Simulation summary

At the LDA level, SiC in Pmma shows a crystal density of 3.191 g cm⁻³, an average nearest-neighbor distance ⟨dNN⟩ of 1.747 Å, a unit-cell edge length a of 2.596 Å, a cell length b of 3.385 Å, a unit-cell edge length c of 4.749 Å and a mean bond length between the C site and its 4 nearest neighbours of 1.747 Å. As measured, SiC (phase not stated) has a density of 3.2 g/cm³ (fibre).

According to PBEsol, PtAg in Pm has a crystal density of 16.10 g cm⁻³, an average nearest-neighbor distance ⟨dNN⟩ of 2.772 Å, a unit-cell edge length a of 4.844 Å, a cell length b of 2.775 Å, a unit-cell edge length c of 6.973 Å and a lattice angle β of the conventional cell of 90.01 deg.

According to PBE, NaBeAs in P63/mmc has a crystal density of 3.094 g cm⁻³, an average nearest-neighbor distance ⟨dNN⟩ of 2.529 Å, a unit-cell edge length a of 3.834 Å, a unit-cell edge length c of 9.016 Å and a mean bond length between the Na site and its 12 nearest neighbours of 3.159 Å. When it is measured, the density is 3.16 g/cm³ (Ni2In type, directly measured density) and a = 3.82, c = 8.948 Å (single crystal, powder and single-crystal diffraction).

At the r2SCAN+D3(BJ) level, α-BeI2 in Ibam shows a crystal density of 4.220 g cm⁻³, an average nearest-neighbor distance ⟨dNN⟩ of 2.421 Å, a unit-cell edge length a of 6.027 Å, a cell length b of 11.39 Å, a unit-cell edge length c of 6.025 Å and a mean bond length between the I site and its 2 nearest neighbours of 2.421 Å. As measured, BeI2 (Ibam) has a density of 4.325 g/cm³ (orthorhombic, 298 K) and a = 6.025, b = 11.316, c = 6.035 Å (diffraction, on the paper's own axes).

According to PBEsol, FeMg3S8 in R-3 has a crystal density of 3.172 g cm⁻³, an average nearest-neighbor distance ⟨dNN⟩ of 2.231 Å, a unit-cell edge length a of 8.275 Å, a unit-cell edge length c of 10.20 Å and a mean bond length between the Mg site and its 6 nearest neighbours of 2.543 Å.

At the PBEsol level, magnesium molybdate in I41/amd shows a crystal density of 4.095 g cm⁻³, an average nearest-neighbor distance ⟨dNN⟩ of 1.813 Å, a unit-cell edge length a of 6.731 Å, a unit-cell edge length c of 6.598 Å and a mean bond length between the Mo site and its 4 nearest neighbours of 1.768 Å.

At the PBE level, Zn3SSe2 in Cmcm shows a crystal density of 3.852 g cm⁻³, an average nearest-neighbor distance ⟨dNN⟩ of 2.359 Å, a unit-cell edge length a of 4.012 Å, a cell length b of 6.949 Å, a unit-cell edge length c of 23.88 Å and a mean distance between the Zn site and its first-shell neighbors of 2.465 Å.

According to PBEsol, LaZn3Si2 in P6/mmm has a crystal density of 6.132 g cm⁻³, an average nearest-neighbor distance ⟨dNN⟩ of 2.660 Å, a unit-cell edge length a of 5.552 Å, a unit-cell edge length c of 3.968 Å and a mean bond length between the Zn site and its 4 nearest neighbours of 2.551 Å.

At the r2SCAN level, Lu3ZrTe4 in Pm-3m shows a crystal density of 8.722 g cm⁻³, an average nearest-neighbor distance ⟨dNN⟩ of 2.993 Å, a unit-cell edge length a of 5.986 Å and a mean bond length between the Te site and its 6 nearest neighbours of 2.993 Å.

At the PBEsol level, Cs2HgS in Fm-3m shows a crystal density of 5.837 g cm⁻³, an average nearest-neighbor distance ⟨dNN⟩ of 3.584 Å, a unit-cell edge length a of 8.278 Å and a mean bond length between the S site and its 8 nearest neighbours of 3.584 Å.

At the PBEsol level, cubic rubidium manganese fluoride (under biaxial strain of +1% in the (001) plane) shows a crystal density of 4.352 g cm⁻³, an average nearest-neighbor distance ⟨dNN⟩ of 2.280 Å, a shortest bond length from Rb to its first coordination sphere of 2.978 Å, a d_max from Rb to its first coordination shell of 3.004 Å and a perpendicular strain ε⊥ along the (001) normal of -0.766 %. In experiments on unstrained RbMnF3 (Pm-3m), the density is 4.298 g/cm³ (single crystal, 298 K, X-ray lattice constant).

According to PBE, Bi4PO4Br in C2/m has a crystal density of 8.419 g cm⁻³, an average nearest-neighbor distance ⟨dNN⟩ of 2.424 Å, a unit-cell edge length a of 12.76 Å, a cell length b of 3.898 Å, a unit-cell edge length c of 8.223 Å and a lattice angle β of the conventional cell of 102.9 deg.

According to PBEsol, rubidium niobate in P4mm has a crystal density of 4.709 g cm⁻³, an average nearest-neighbor distance ⟨dNN⟩ of 2.079 Å, a unit-cell edge length a of 3.825 Å and a mean bond length between the Rb site and its 12 nearest neighbours of 3.191 Å.

At the PBE level, GeIn2S2Te2 in I-4m2 shows a crystal density of 5.582 g cm⁻³, an average nearest-neighbor distance ⟨dNN⟩ of 2.681 Å, a unit-cell edge length a of 5.979 Å, a unit-cell edge length c of 10.35 Å and a mean bond length between the In site and its 6 nearest neighbours of 2.904 Å.

According to PBE, Bi2RuAlO6 in P4/mmm has a crystal density of 9.018 g cm⁻³, an average nearest-neighbor distance ⟨dNN⟩ of 2.075 Å, a unit-cell edge length a of 3.886 Å, a unit-cell edge length c of 7.827 Å and a mean bond length between the Ru site and its 6 nearest neighbours of 1.972 Å.

At the PBEsol level, indium in P63/mmc (P63/mmc symmetry prior to optimization) shows a crystal density of 7.450 g cm⁻³, an average nearest-neighbor distance ⟨dNN⟩ of 3.301 Å, a unit-cell edge length a of 3.301 Å, a unit-cell edge length c of 10.85 Å and a shortest interatomic distance involving In of 3.301 Å. Measurements on In (tetragonal, I4/mmm) find a density of 7.29 g/cm³ (calculated from X-ray cell).